PBEsol predicts that quaternary Heusler VFeCoSi has an E$_{form}$ of -0.5 eV atom⁻¹.

EAM (force field) gives TaNi5 (space group Cmmm) a mean atomic volume of 12 Å³/atom.

r2SCAN+D3(BJ)-ATM predicts that trigonal KRhS$_{2}$ (space group #164) (remark: without LO-TO splitting) has a highest optical phonon frequency at Γ of 331 1/cm.

LDA+SOC gives rhombohedral tantalum(IV) selenide (TaSe$_{2}$) (space group #166) a density of states within about 0.2 eV of the Fermi energy of 0.584 states/eV per atom and an average band velocity magnitude at E$_{F}$ of 4.628 10⁵ m/s.

r2SCAN predicts that cubic V$_{6}$RhNi (space group #200) has an electron-phonon coupling constant λ of 0.513 and an electronic MFP λ$_{e}$ (T = 300 K) of 2.528 nm.

PBEsol predicts that orthorhombic Nb$_{2}$Ir$_{3}$ (space group #71) has a bulk modulus B$_{0}$ of 293 GPa.

DD-r2SCANH predicts that rhombohedral In$_{2}$Al$_{2}$P$_{3}$As (space group #160) ((0001)-plane biaxial strain: +1.5%) has a computed direct band gap of 1.874 eV.

PET-OMat-S (machine-learned potential) gives hexagonal cesium magnesium triiodide (CsMgI$_{3}$) (space group #194) a lowest zone-centre optic mode frequency (negative when imaginary) of 10.89 1/cm.

LAK gives cubic Co$_{3}$Ge (space group #221) a density of states within about 0.2 eV of the Fermi energy of 1.079 states/eV per atom, an average band velocity magnitude at E$_{F}$ of 3.074 10⁵ m/s, a spin polarization around the Fermi energy of -72.43 % and a maximum local spin moment of 1.990 μB.

AK13 predicts that tetragonal K$_{2}$Rb$_{2}$SSe (space group #99) (remark: doubtful) has a hole effective mass m$_{h}$* harmonically averaged over directions of 4.055 m_0.

PET-OMAD-S (machine-learned potential) predicts that trigonal KCdSbBr$_{6}$ (space group #149) has an E$_{form}$ of -1.1 eV atom⁻¹.

PBEsol predicts that NbCuCo4 (space group F-43m) has a C$_{44}$ of 107.7 GPa, a maximum local spin moment of 0.799 μB, a ν$_{VRH}$ of 0.312, a polycrystalline longitudinal sound velocity of 6.205 km/s, a polycrystalline transverse sound velocity of 3.245 km/s and a Θ$_{D}$ (elastic) of 477.9 K.

GFN1-xTB (tight binding) gives SC16 gallium monoarsenide (uniaxial [001] strain of +1%) a mean atomic volume of 22 Å³/atom. Experimentally, unstrained GaAs (F-43m) has a volume of 22.59 Å³/atom (diffraction).

PBEsol gives rhombohedral Al$_{5}$As$_{3}$P$_{2}$ (space group #160) an E$_{form}$ of -0.5 eV atom⁻¹.

r2SCAN predicts that hexagonal Ni$_{2}$Si$_{3}$ (space group #194) has an E$_{form}$ of -0.4 eV atom⁻¹.

HISS predicts that cubic MgPd$_{2}$ (space group #227) has a computed energy gap of 0.0 eV.

HSE06 predicts that Ba2Zn2SiPb (space group P-6m2) (+1.5% shear strain between [1-100] and [11-20]) (remark: without LO-TO splitting) has a highest optical phonon frequency at Γ of 221 1/cm.

HSE06 predicts that cubic BaFeO$_{3}$ (space group #221) ((001)-plane biaxial strain: -2.25%) has a density of states within about 0.2 eV of the Fermi energy of 0.086 states/eV per atom, a spin polarization around the Fermi energy of 100 %, a maximum local spin moment of 3.665 μB, an E$_{strain}$ of 11.07 meV per atom and an average in-plane stress (σ$_{xx}$ + σ$_{yy}$)/2 (tensile > 0) of -6.597 GPa.

rVV10 predicts that rhombohedral TlVF$_{6}$ (space group #166) has an E$_{form}$ of -2.7 eV atom⁻¹.

HSE06 gives rhombohedral Mo$_{2}$GeSn (space group #166) a mean atomic volume of 22 Å³/atom.

r2SCAN+D3(BJ) gives trigonal HfZr$_{3}$S$_{3}$Se$_{5}$ (space group #156) an average electron effective mass of 0.57 m_0.

r2SCAN predicts that stannite BeCu$_{2}$SnSe$_{4}$ has a mean atomic volume of 22 Å³/atom.

TM gives orthorhombic Ru$_{3}$AuAl$_{4}$ (space group #47) (remark: doubtful: it includes the strain energy of another functional's geometry) an E$_{form}$ of -0.7 eV atom⁻¹.

TPSS predicts that cubic FrCsPb$_{2}$F$_{6}$ (space group #225) ((111)-plane biaxial strain: -1.6%) has a computed energy gap of 2.9 eV.